DFT results

the study of doping limits (r²SCAN, against HSE06's band edges) gives orthorhombic strontium cerium oxide (SrCeO3) [Pnma] a p-type doping limit above the valence-band top of 1.50 eV.
r²SCAN+U predicts that hexagonal MnP2O7 [P6_3/m] has a volume of 12.2 Å³ per atom.
DFT-r2SCAN predicts that tetragonal ordered Hf0.2Ti0.8N [I4/m] has a density of 7.33 g/cm³, a cohesive energy of 6.82 eV/atom and a states at Fermi level of 0.429 per eV per atom.
r²SCAN+rVV10 predicts that monoclinic Ga2S3 has a volume of 21.3 Å³ per atom. Measurements on it find a volume of 21.34 Å³/atom (294 K, diffraction).
DFT-r2SCAN gives trigonal intermetallic Co2Ir [P-3m1] a bulk modulus of 261 GPa.
DFT-r2SCAN predicts that the (221) surface of Y8C3O2 [C2/m] has a work function of 2.54 eV.
DFT-r2SCAN gives interstitial H in HfPtZn2 [Cmcm] a binding energy of one added H atom of -0.20 eV, a volume that one added H atom takes up of 2.6 Å³ and a change of the cell's net moment with one H atom added of 0.00 μB.
DFT-r2SCAN predicts that tetragonal intermetallic Co4Pd5 [I4/mmm] has a net magnetic moment of 1.06 μB per atom.
DFT-r2SCAN gives cubic intermetallic ZrGa [Fm-3m] a net magnetic moment of 0.00 μB per atom.
r²SCAN+rVV10 gives trigonal calcium indium sulfide (Ca2In2S5) [P-3m1] an energy of a vacancy of S in a face of 3.01 eV.
DFT-r2SCAN predicts that cubic zirconium cadmium oxide (Zr3Cd3O) [Fd-3m] has a formation energy of -0.89 eV per atom.
DFT-r2SCAN predicts that tetragonal scandium gallium germanide (Sc3Ga2Ge3) [I4cm] has a shear modulus of 40 GPa and a Young's modulus of 104 GPa.
r²SCAN+rVV10 gives monoclinic barium neodymium aluminum oxide (Ba2NdAlO5) [P2_1] a bulk modulus of 69 GPa.
HSE06+D3 gives rhombohedral WTe7S16 [R-3m] a net magnetic moment of 0.01 μB per atom.
DFT-r2SCAN predicts that trigonal cobalt nickel arsenide (CoNiAs2) [P-3m1] (remark: the magnetic order is undecided) has a largest atomic moment of 0.39 μB, a magnetisation of 0.00 T, a size of the spin polarisation at Fermi level of 0.00 % and a lead of parallel spins over the best other order of -3 meV per magnetic atom.
G₀W₀@r²SCAN predicts that perovskite KZnF3 [Pm-3m] (start: r²SCAN) has a least direct gap by G0W0 from r2SCAN of 10.02 eV and an excess of the least direct gap over the band gap by G0W0 from r2SCAN of 1.76 eV.
DFT-r2SCAN gives a (010)-oriented surface of monoclinic beryllium chromium oxide (Be15CrO16) [Cm] a surface energy of 2.83 J/m².
the study of a defect (r²SCAN, against HSE06's band edges) gives C(i) in α-PbO2-type MgF2 a defect's formation energy in mid-gap, under the growth that favours it of 8.48 eV and an interstitial's formation energy in mid-gap, from its element of 8.48 eV.
DFT-r2SCAN predicts that Pd6CuSn2 [P42/mnm] has a bulk modulus of 164 GPa.
DFT-r2SCAN predicts that hexagonal intermetallic Au2CdBi [P-6m2] has a shear modulus of 19 GPa and a Young's modulus of 52 GPa.
DFT-r2SCAN gives Li(i) in orthorhombic Zr6O2N [Pnnm] (remark: with one O atom pushed out of its site) a voltage for one added Li atom of -2.43 V and a volume that one added Li atom takes up of 17.6 Å³.
DFT-HSE06 gives cubic barium bismuth magnesium oxide (Ba4Bi3MgO12) [Im-3m] a volume of 15.2 Å³ per atom.
DFT-HSE06 gives pyrochlore Mn2Sc2O7 a largest atomic moment of 2.63 μB, a magnetisation of 0.64 T and a lead of parallel spins over the best other order of 6 meV per magnetic atom.
HSE06, as a correction to r²SCAN+rVV10 predicts that a (11-1)-oriented surface of monoclinic barium tin sulfide (BaSn3S4) [Pm] has an ionisation energy by HSE06 at the most stable face of 4.03 eV and an electron affinity by HSE06 of 2.90 eV.
r²SCAN+rVV10 predicts that pyrite-type MgTe2 [Pa-3] has a formation energy of -0.71 eV per atom.
DFT-r2SCAN predicts that orthorhombic yttrium cobalt silicide (Y3Co2Si7) [Cmmm] has a density of 4.89 g/cm³, an energy above competing phases of 47 meV/atom, a cohesive energy of 5.17 eV/atom and a states at Fermi level of 0.46 per eV per atom.
r²SCAN+rVV10 predicts that MgCd2Se2S [Imm2] has a volume of 26.3 Å³ per atom.
PET-MAD corrected by r²SCAN, by classical dynamics predicts that rhombohedral magnesium molybdenum oxide (Mg3MoO6) [R-3] (element: O, temperature: 1200, vacancies: 2) (remark: an upper limit) has a log10 of O's tracer diffusion coefficient (or its upper limit) at 1200 K with 2% of its sites empty, in dynamics under a potential corrected by DFT of -8.37 cm²/s and a log ionic conductivity of O (or its upper limit) at 1200 K with 2% of its sites empty of -2.86 log₁₀ of S/cm.
DFT-r2SCAN predicts that a (010)-oriented surface of orthorhombic Ba5P2O2 [Ima2] has a surface energy of 0.50 J/m².
DFT-PBEsol gives hexagonal intermetallic SrPt3Cu2 [P6/mmm] a theoretical band gap of 0.00 eV.
DFT-r2SCAN gives PdAg2Au2 [C2/m] a theoretical band gap of 0.00 eV.
DFT-r2SCAN predicts that TmNiC2 [Amm2] has a volume of 11.6 Å³ per atom.